HfNbAlC (P-3m1); DFT (PBEsol); D(E) averaged from about 0.2 eV below to about 0.2 eV above EF: 0.314 states/eV per atom
ordered Cd0.5Zn0.5Te (R3m); DFT (PBE); lattice parameter along the a axis: 4.518 Å; lattice parameter c: 22.27 Å; density: 5.480 g/cm^3; average nearest-neighbor distance ⟨dNN⟩: 2.726 Å; minimum first-shell coordination distance d_min of Zn: 2.674 Å; longest Zn bond length in the first coordination shell: 2.734 Å
Nb4TaN5 (R-3m); PET-OMat-S (machine-learned potential); ΔHf: -0.91 eV/atom
NiAgPt2 (R-3m); DFT (PBEsol); net magnetic moment μ: 0.26 μ_B/atom
Ni3Sn2Sb2 (C2/m); r2SCAN meta-GGA; volume: 18.1 A^3/atom
WS3 (P6/mmm); r2SCAN meta-GGA; D(E) averaged from about 0.4 eV below to about 0.4 eV above EF: 0.463 states/eV per atom
NaYIr5Ag5 (Cmm2); DFT (PBEsol); density: 12.20 g/cm^3; average nearest-neighbor distance ⟨dNN⟩: 2.642 Å; lattice parameter along the a axis: 5.317 Å; b lattice parameter: 9.349 Å; lattice parameter c: 8.828 Å; average distance from the Ag site to its first coordination shell: 2.858 Å
CrNi3 (I4/mmm), at 6 GPa; DFT (PBEsol); net magnetic moment μ: 0.27 μ_B/atom
Mg3Y2As4 (P-43m), +1.5% biaxial strain in the (001) plane, other dimensions held; DFT-LDA; hole conductivity effective mass (directional harmonic mean): 0.442 m₀; energy difference ΔE with respect to the unstrained lattice: 4.794 meV/atom; average in-plane stress (tensile positive): 1.765 GPa
PbSnSSe (P4/mmm), -1% uniaxial strain along [110]; DFT (PBE); energy difference ΔE with respect to the unstrained lattice: 1.101 meV/atom; uniaxial stress (+ tensile, − compressive): -1.284 GPa
ordered CdSe0.25Te0.75 (P3m1), -2% isotropic strain within the (0001) plane; r2SCAN meta-GGA; εzz (z normal to the (0001) plane): 1.661 %
Hf2ZrSnO8 (Pmm2); DFT (PBEsol); electron effective mass: 0.44 m₀
WReTe4 (P-6m2), at p = 4 GPa; DFT-LDA; D(E) averaged from about 0.2 eV below to about 0.2 eV above EF: 0.579 states/eV per atom
NiPt (P3m1), +1.6% isotropic strain within the (11-20) plane; PET-OMat-S (machine-learned potential); energy difference ΔE with respect to the unstrained lattice: 7.669 meV/atom; average in-plane stress (tensile positive): 5.619 GPa
Ni3Fe (Fm-3m); BLYP (remark: doubtful); D(E) averaged from about 0.2 eV below to about 0.2 eV above EF: 0.962 states/eV per atom; spin polarisation in the vicinity of the Fermi level: -59.80 %
MgO, two-dimensional crystal; rVV10; theoretical band gap: 3.38 eV
TiTa2Al9 (Fmmm), (001)-plane biaxial strain: +1.5%, cell clamped out of plane; DFT (PBEsol); average nearest-neighbor distance ⟨dNN⟩: 2.696 Å; minimum first-shell coordination distance d_min of Ti: 2.675 Å; longest Ti bond length in the first coordination shell: 2.896 Å
MoSSe (P-6m2); PBE0; theoretical band gap: 1.76 eV [experiment: MoSSe (P3m1): optical gap = 1.68 eV (film, 1 layer, photoluminescence)]
Li4Cd2PbGeS8 (Pm), at 0.5 GPa; HSE06 hybrid DFT; theoretical band gap: 2.43 eV
orthorhombic PbCl2; DFT (PBEsol); longest Cl bond length in the first coordination shell: 3.058 Å
YCd2Si2 (P-3m1); DFT (PBE) (remark: doubtful: it includes the strain energy of another functional's geometry); ΔHf: -0.17 eV/atom
InAuO (Cmme), -2% isotropic strain within the (100) plane; DFT (PBEsol); lattice parameter along the a axis: 6.373 Å; b lattice parameter: 8.306 Å; lattice parameter c: 4.410 Å; density: 9.326 g/cm^3; average nearest-neighbor distance ⟨dNN⟩: 2.106 Å; minimum first-shell coordination distance d_min of Au: 2.011 Å
SnSe2 (Ibam), +1% strain applied along the [100] axis; HSE06@PBE (remark: doubtful: the k-points may have missed a band edge, or a crossing of bands); theoretical lowest direct band-gap energy E_dir: 2.367 eV [experiment: unstrained SnSe2 (P-3m1): smallest direct gap = 1.62 eV (optical measurement)]
rutile HfO2 (P4_2/mnm), (001)-plane biaxial strain: +2%, cell clamped out of plane; DFT (PBE); energy difference ΔE with respect to the unstrained lattice: 12.93 meV/atom; average in-plane stress (tensile positive): 8.125 GPa
rhombohedral BaTiO3 (R3m); DFT (PBE); lattice parameter along the a axis: 5.748 Å; lattice parameter c: 7.097 Å; density: 5.720 g/cm^3; average nearest-neighbor distance ⟨dNN⟩: 2.058 Å; minimum first-shell coordination distance d_min of Ti: 1.872 Å; longest Ti bond length in the first coordination shell: 1.872 Å [experiment: a = 5.654, c = 6.954 Å (diffraction); BaTiO3 (P4mm): density = 6012 kg/m³]
orthorhombic OsB2; r2SCAN meta-GGA; lattice parameter along the a axis: 2.881 Å; b lattice parameter: 4.693 Å; lattice parameter c: 4.080 Å; density: 12.75 g/cm^3; average nearest-neighbor distance ⟨dNN⟩: 1.939 Å; minimum first-shell coordination distance d_min of B: 1.824 Å [experiment: a = 2.873 Å (powder XRD, on the paper's own axes), density = 12.83 g/cm³ (orthorhombic, theoretical density)]
PbI2, two-dimensional crystal; PET-OMat-S (machine-learned potential); ΔHf: -0.81 eV/atom
PbAs2S4 (Pnma), at p = 1.5 GPa; PET-MAD-S 1.6 (machine-learned potential); volume: 22.3 A^3/atom [experiment: PbAs2S4 (Pnma) at ambient pressure: volume = 23.16 Å³/atom (diffraction)]
xenotime YPO4 (I4_1/amd), shear strain of +4.5% between the [100] and [001] directions; DFT (PBEsol); theoretical lowest direct band-gap energy E_dir: 6.026 eV [experiment: unstrained YPO4 (I41/amd): optical gap = 8.55 eV (powder, 7 K, exciton peak in VUV luminescence excitation spectrum)]
kesterite Cu2ZnSnS4, -1.5% strain applied along the [001] axis; DFT (PBEsol); lattice parameter along the a axis: 5.408 Å; lattice parameter c: 10.60 Å; density: 4.707 g/cm^3; average nearest-neighbor distance ⟨dNN⟩: 2.300 Å; minimum first-shell coordination distance d_min of Cu: 2.272 Å; longest Cu bond length in the first coordination shell: 2.274 Å [experiment: unstrained Cu2ZnSnS4 (tetragonal, I-4): a = 5.427 Å, density = 4.6 g/cm³]
wurtzite GaP (P6_3mc); DFT (PBEsol) (remark: without LO-TO splitting); highest Γ-point phonon frequency: 369 cm^-1 [experiment: GaP (F-43m): highest zone-centre phonon = 364.8 cm⁻¹ (far-infrared ellipsometry)]
La4NiOS6 (P63mc); DFT (PBE); ΔHf: -2.05 eV/atom